First-principles data

[PBEsol] rock-salt ScN (Fm-3m): volume per atom = 11 A^3/atom [experiment: volume = 11.46 Å³/atom (diffraction)]
[LDA] Pt: volume per atom = 15 A^3/atom [experiment: volume = 15.08 Å³/atom (diffraction)]
[rev-vdW-DF2] MgSn₃O₄ (P4mm), pressurized to 0.5 GPa: volume per atom = 17 A^3/atom
[SevenNet-0 (machine-learned potential)] InGaAl₂O₆ (R3): volume per atom = 10 A^3/atom
[LDA] HfSiO4 (I41md), at 15 GPa: volume per atom = 9 A^3/atom [experiment: HfSiO4 (I41/amd) at ambient pressure: volume = 10.73 Å³/atom (diffraction)]
[PBE] BaSrTi2O6 (P4mm), -0.8% biaxial strain in the (001) plane: volume per atom = 13 A^3/atom
[PET-MAD-S 1.6 (machine-learned potential)] ordered Ge₀.₂₅Si₀.₇₅C (Cm), (001) plane strained biaxially by -2%: volume per atom = 11 A^3/atom
[WC] ordered Ge₀.₅Sn₀.₅O₂ (Cmmm): volume per atom = 11 A^3/atom
[LDA+U] K₂SrC₂O₆ (R-3m): volume per atom = 14 A^3/atom
[SevenNet-0 (machine-learned potential)] Zr6PdZn (Pm-3): volume per atom = 21 A^3/atom
[PBEsol] Ti₃Si₃N₈ (Pm): volume per atom = 12 A^3/atom
[PBEsol] α-LiFeO2-type LiInO₂, (100) plane strained biaxially by +1.2%: volume per atom = 11 A^3/atom
[PBEsol] In4AsN3 (Cm): volume per atom = 18 A^3/atom
[PBE+D3(BJ)] MoSeTe (P-6m2): volume per atom = 22 A^3/atom
[r2SCAN] B2 TiPd (Pm-3m): volume per atom = 16 A^3/atom [experiment: volume = 16.08 Å³/atom (diffraction)]
[SevenNet-0+D3(BJ) (machine-learned potential)] AsI₃ (R-3), pressurized to 1 GPa: volume per atom = 35 A^3/atom [experiment: AsI3 (R-3) at ambient pressure: volume = 40.19 Å³/atom (diffraction)]
[PBEsol] cubic SrTiO3 (Pm-3m), +3% biaxial strain in the (001) plane: volume per atom = 12 A^3/atom [experiment: unstrained SrTiO3 (Pm-3m): volume = 11.91 Å³/atom (diffraction)]
[LDA] Y₂Ni₂SiTe (R3m): volume per atom = 19 A^3/atom
[CHGNet 0.3.0 (machine-learned potential)] Co2GeSi (P21), -1% uniaxial strain along [010]: volume per atom = 12 A^3/atom
[PBEsol] ZrSiO₄ (P4/nbm): volume per atom = 10 A^3/atom [experiment: ZrSiO4 (I41/amd): volume = 10.97 Å³/atom (diffraction)]
[PBEsol] BaLa₂ZrO₆ (P2₁/c), -3% uniaxial strain parallel to [010]: volume per atom = 17 A^3/atom
[LDA] CoNiGeSi (P2₁), (100) plane strained biaxially by -1%: volume per atom = 11 A^3/atom
[PBE] TaNbRu₅Co (Pmm2): volume per atom = 14 A^3/atom
[PET-MAD-S 1.6 (machine-learned potential)] ordered Sn₀.₁Si₀.₄Ge₀.₅ (I-4m2), -1% uniaxial strain parallel to [110]: volume per atom = 23 A^3/atom